| Formula | Space group | Case | Functional | Remark | Result | measured |
|---|---|---|---|---|---|---|
| tetragonal CdSn₄Te₅ | I4/m | (100)-oriented surface, 14.8 Å thick film | DFT (PBEsol) | - | work function 4.26 eV | - |
| monoclinic Sb₂SSeI₂ | Pm | - | DFT-LDA | - | calculated widest gap near the Fermi level 0.760 eV; calculated gap between filled and empty levels 0.760 eV | - |
| TaNbSn2S4Se4 | P-1 | - | rVV10 | - | formation energy -0.65 eV/atom | - |
| LaGa2 | Cmmm | under -2.4% of biaxial strain in the (11-20) plane | DFT (PBEsol) | - | lattice constant a 4.319 Å; lattice constant b 7.262 Å; lattice constant c 4.263 Å | - |
| monoclinic LaZnAl | C2/m | (110)-oriented surface, 7.9 Å thick film | MACE-MPA-0 (machine-learned potential) | - | surface energy 1.13 J/m2 | - |
| Rb2ZnGe | Cmcm | neutral Zn-on-Ge antisite, 32-atom cell, from the pure elements | DFT (PBEsol) | doubtful | formation energy 1.58 eV | - |
| monoclinic Cu₂HgSnSe₃S | Cm | - | DFT (PBEsol) | - | energy of mixing from Cu2HgSnSe4 and Cu2HgSnS4 in the I-42m structure 1.517 meV/atom | - |
| Ta2InSe2S2 | Imm2 | (100) surface, 5.1 Å film | r2SCAN meta-GGA | doubtful | work function 4.47 eV | - |
| InAlSb2 | R3m | Ge substituting for Al (site 2 of 2), 1 in 8 | rVV10 | doubtful: it includes the strain energy of another functional's geometry | substitution energy 0.86 eV | - |
| PdCuGa | - | (100) film, about 8 Å thick, with Pt for the outermost Cu | r2SCAN meta-GGA | doubtful | density of states within about 0.2 eV of the Fermi level 0.366 states/eV per atom | - |
| Nb3Au | Pm-3n | La substituting for Nb, 16.7% La | DFT (PBEsol) | - | density of states within about 0.4 eV of the Fermi level 0.981 states/eV per atom | - |
| Ti₂In₅ | - | (100)-oriented film, thickness: approx. 10 Å | HSE12s | doubtful: the cells may be in different spin or electronic states, so their differences needn't come from the stated change | work function 3.93 eV | - |
| TbRuGa3 | Pm-3m, No. 221 | neutral antisite Tb on the Ru sublattice, 30-atom simulation cell, with respect to the elemental phases | DFT (PBEsol) | - | formation energy 2.76 eV | - |
| cubic NaLuRuH₆ | F4̄3m | Vac_Na⁰, pure-element reservoirs, 36-atom supercell | MACE-MPA-0+D3(BJ) (machine-learned potential) | - | formation energy 2.21 eV | - |
| PdSe2 | P21/c | - | DD-RSH-CAM | - | calculated widest gap near the Fermi level 1.159 eV; calculated gap between filled and empty levels 1.159 eV | PdSe2 (Pbca): band gap 0.4 eV (powder, resistivity) |
| YTaN2O | Pmc21 | (110) surface, 9.4 Å film | r2SCAN+D3(BJ) | - | ionization energy 5.99 eV | - |
| tetragonal Li₂CdSiS₄ | I4̄ | (100)-oriented surface, 14.0 Å thick film | DFT (PBEsol) | - | electron affinity 2.99 eV | - |
| ScAlN2 | P4mm | neutral Al vacancy (site 2 of 3), 48-atom cell | BEEF-vdW | doubtful: the moment doesn't fit the electron count, so bands are partly filled on this k-mesh | net spin moment of the cell 1.327 μB; largest spin moment on one atom 0.294 μB | - |
| triclinic In₄GaBAs₆ | P1 | Vac_In⁰ (site 2 of 4), pure-element reservoirs, 36-atom supercell | r2SCAN meta-GGA | - | formation energy 3.06 eV | - |
| Ti6ZnAs2 | P31m | neutral Ti-on-Zn antisite, 54-atom cell | r2SCAN+SOC | - | density of states within about 0.4 eV of the Fermi level 0.729 states/eV per atom | - |
| CuGaSTe | Cc | (010) surface, 4.0 Å film | DFT (PBEsol) | - | calculated smallest direct gap 1.772 eV | - |
| cubic strontium aluminum niobate | Fm3̄m | Ta_Sr, on 1 of 8 sublattice sites | PBE0 | - | calculated gap between filled and empty levels 2.521 eV; net spin moment of the cell 1 μB; largest spin moment on one atom 0.660 μB | - |
| tetragonal Zr₄TaN₄ | I4/m | (001)-oriented surface, 4.6 Å thick film | r2SCAN+SOC | - | density of states within about 0.2 eV of the Fermi level 0.442 states/eV per atom | - |
| hexagonal iridium monoboride | P6̄m2 | C_B, on 1 of 18 sublattice sites | TM | - | density of states within about 0.4 eV of the Fermi level 0.345 states/eV per atom | - |
| tetragonal Ta₃Au₂ | I4/mmm | Vac_Au⁰, 25 atoms per supercell | DFT (PBEsol) | - | density of states within about 0.4 eV of the Fermi level 0.612 states/eV per atom | - |
| trigonal GaAl₅As₂Sb₄ | P3m1 | Zn_Ga, on 1 of 4 sublattice sites | DFT (PBEsol) | doubtful: the moment doesn't fit the electron count, so bands are partly filled on this k-mesh | net spin moment of the cell 0.516 μB; largest spin moment on one atom 0.039 μB | - |
| monoclinic LiCrBr₄ | P2/m | isolated sheet, 3 ML | rVV10 | - | ionization energy 6.35 eV | - |
| tetragonal strontium orthostannate | P4₂/ncm | Cr_Sn, on 1 of 4 sublattice sites | DFT (PBEsol) | - | lattice constant a 5.687 Å; lattice constant c 12.36 Å; mean distance from the doped site to its 6 nearest neighbours 1.932 Å; change in volume per atom -3.432 % | - |
| monoclinic InAl₅As₅Sb | Cm | Inᵢ⁰, 36 atoms per supercell | HSE06 hybrid DFT | - | calculated widest gap near the Fermi level 1.202 eV; calculated gap between filled and empty levels 0.000 eV | - |
| tetragonal V₂WSi₂ | P4/mbm | (100)-oriented surface, 12.9 Å thick film | r2SCAN+SOC | - | density of states within about 0.2 eV of the Fermi level 0.646 states/eV per atom | - |
| SnHfSe3 | P-1 | Bi substituting for Hf, 1 in 6 | PET-OMat-S (machine-learned potential) | doubtful: it includes the strain energy of another functional's geometry | substitution energy 2.65 eV | - |
| rhombohedral Y₈SbTe₄Se₃ | R3̄m | Cᵢ⁰, 32 atoms per supercell | DFT (PBEsol) | - | density of states within about 0.4 eV of the Fermi level 0.420 states/eV per atom | - |